Computed values

formula  symmetry  functional  mean atomic volume [A^3/atom]  measured
BiBr3  C2/m, #12  r2SCAN+rVV10  35.3  volume 36.37 Å³/atom (diffraction)
Mo3Te4Se2  P-6m2, #187  r2SCAN+rVV10  24.7  -